crystal, symmetry, theory, result, measured
GaTaO4, Cmmm, HSE06, theoretical band-gap energy 3.58 eV, "GaTaO4 (P2/c): band gap = 4.61 eV (powder, diffuse reflectance)"
Cd2La2Sb2N, I4/mmm, PET-OMAD-S (machine-learned potential), minimum optical phonon frequency ω_min at the Γ point (imaginary modes negative) 55.03 cm⁻¹, -